DFT results

[DD-PBE0] SrB2HfO6 [R-3c]: theoretical band gap = 8.6 eV
[DFT (r2SCAN)] Ca-Au compound CaAu2 [Imma] (remark: without LO-TO splitting): maximum zone-center phonon frequency (no LO-TO splitting) = 203 cm-1
[GFN1-xTB (tight binding)] Sn2Ge3Si3 [Cm]: polycrystalline longitudinal sound velocity = 5.066 km s⁻¹, transverse elastic wave velocity in the polycrystal = 2.609 km s⁻¹, Debye temperature (elastic) = 297.1 K
[r²SCAN-L] Hf-Co compound Hf2Co [I4/mcm]: theoretical band gap = 0.0 eV [measured: Hf2Co (E9_3, Fd-3m): band gap = 0 eV (a metal, no gap)]
[PET-MAD-S 1.6 (machine-learned potential)] FrCs3Cl4 (francium cesium chloride) [Cmmm]: lowest Γ-point phonon frequency excluding acoustic modes (imaginary reported as negative) = 21.18 cm-1
[r²SCAN+SOC] ZnGaAlSeTe3 [P1]: harmonic mean of the directional hole effective masses = 0.290 m0
[DFT (LDA)] CaCd3ZnTe5 (calcium cadmium zinc telluride) [R3m]: harmonic mean of the directional hole effective masses = 0.314 m0
[WC] Al5As3Sb2 [Imm2] (remark: doubtful: it includes the strain energy of another functional's geometry): enthalpy of formation = -0.3 eV per atom
[PET-OMAD-S (machine-learned potential)] P2O3 [Fdd2]: volume per atom = 18 Å3/atom [measured: P2O3 (P21/m): volume = 16.60 Å³/atom (diffraction)]
[hybrid DFT (HSE06)] SnTiS2Se2 [P3m1]: theoretical band gap = 0.7 eV
[DFT (LDA)] magnesium cyanamide (MgCN2) [R-3m]: volume per atom = 7 Å3/atom
[DFT (PBEsol)] SrCuAgGeS3Se [P1], at 4 GPa: lowest Γ-point phonon frequency excluding acoustic modes (imaginary reported as negative) = 45.61 cm-1
[DFT (PBEsol)] CsTlZrF6 (cesium thallium zirconium fluoride) [P312]: elastic stiffness c33 = 12.40 GPa, elastic stiffness c44 = 6.66 GPa, νH = 0.345, polycrystalline longitudinal sound velocity = 2.317 km s⁻¹, transverse elastic wave velocity in the polycrystal = 1.127 km s⁻¹, Debye temperature (elastic) = 131.2 K
[DFT (r2SCAN)] AgCuCdSiSe4 [I-4], +1.2% uniaxial strain along [110] (remark: without LO-TO splitting): maximum zone-center phonon frequency (no LO-TO splitting) = 397 cm-1
[OFR2] Sr2Ca2AsS2Cl [Imm2]: harmonic mean of the directional hole effective masses = 0.498 m0
[DFT (PBEsol)] Zn2GeSeS3 [Cm]: enthalpy of formation = -0.6 eV per atom